Computed values

compound, space group, case, method, volume [Å³ per atom], expt.
CuZn2(BC4N4)3(CN)4, Cm, -, r2SCAN+rVV10, 15, -
CaZnBi2, P4/nmm, -, r2SCAN+rVV10, 27, -
TlGa15Ge8S8, C2, -, r2SCANh, 22, -
TiMoS3, P2_1/m, -, DFT-r2SCAN, 17, -
SnGeTe3, P-31m, -, DFT-r2SCAN, 33, -
epsilon-FeSi, P2_13, without spin polarization, DFT-r2SCAN, 11, -
PaAl3, P63/mmc, -, DFT-r2SCAN, 19, -
hexagonal ZnTe, P6_3mc, -, r2SCAN+rVV10, 28, volume 27.59 Å³/atom (diffraction)
NdNiGa, Pnma, -, DFT-r2SCAN, 19, -
La2Zr2O7, Cmc21, -, DFT-HSE06, 15, La2Zr2O7 (Fd-3m): volume 14.26 Å³/atom (diffraction)
Ag2GeS3, Cc, -, r2SCAN+rVV10, 21, Ag2GeS3 (Cmc21): volume 22.06 Å³/atom (diffraction)
Cu2CdSnTe2Se2, C2, -, r2SCAN+rVV10, 27, -